First-principles data

Crystal, Symmetry, System, Method, Remark, Result, measured
GaHf2N(11-20), No. 166, 9.5 Å thick film, GGA-PBEsol, -, surface energy σ 2.11 J m⁻², -
H6MnNaRb2(11-20), No. 164, 5.9 Å thick film, GGA-PBEsol, doubtful: two programs disagree under PBEsol, maximum local spin moment 1.669 Bohr magnetons, -
Ge2Sb2SeTe4, Cm, "(010) surface, 8.9 Å film", HSE06 hybrid DFT, -, computed direct band gap 0.530 eV, "Ge2Sb2SeTe4 (alloy, R-3m): band gap 0.59 eV (film, FTIR reflectance and ellipsometry)"
stannite Cu2HgSiTe4, No. 121, "Hf_{Hg}, substitution level 1/5", r2SCAN meta-GGA, -, unit-cell edge length a 6.179 Å; c-axis lattice parameter 11.81 Å; ⟨d⟩ from the doped site to its 4 NNs 2.775 Å; volumetric strain based on volume per atom 0.681 %, -
Cu5Ni4, No. 139, -, BEEF-vdW, -, density of electronic states g(E) within roughly 0.4 eV on either side of the Fermi level 1.137 states/eV per atom; spin polarization near EF -12.50 %; maximum local spin moment 0.129 Bohr magnetons, -
GeN8Si3Sn2, No. 160, "Bi_{Sn} (4-fold site), substitution level 1/4", DFT-LDA, doubtful: it includes the strain energy of another functional's geometry, substitution energy E_sub 3.11 eV, -
Al3As2Ga3PSb3, No. 8, -, HSE12s, -, computed VBM–CBM gap 0.99 eV, -
Pt2TiZn2, No. 12, -, r2SCAN meta-GGA, -, density of electronic states g(E) within roughly 0.2 eV on either side of the Fermi level 0.487 states/eV per atom, -
AlB2-type TiB2, P6/mmm, "La substituting for Ti, 1 in 8", HSE06 hybrid DFT, -, density of electronic states g(E) within roughly 0.4 eV on either side of the Fermi level 0.120 states/eV per atom, -
Pb2SnSrTe4, No. 123, "neutral V_{Sr}, 32-atom supercell, elemental reference states", PET-MAD-S 1.6 (machine-learned potential), -, formation enthalpy 4.53 eV, -
C15 Cr2Nb, -, "Na_{Nb}, substitution level 1/8", rev-vdW-DF2, -, density of electronic states g(E) within roughly 0.4 eV on either side of the Fermi level 0.925 states/eV per atom, -
L12 TiIr3, Pm-3m, "Ni substituting for Ir, 1 in 24", HSEsol, -, density of electronic states g(E) within roughly 0.4 eV on either side of the Fermi level 0.497 states/eV per atom, -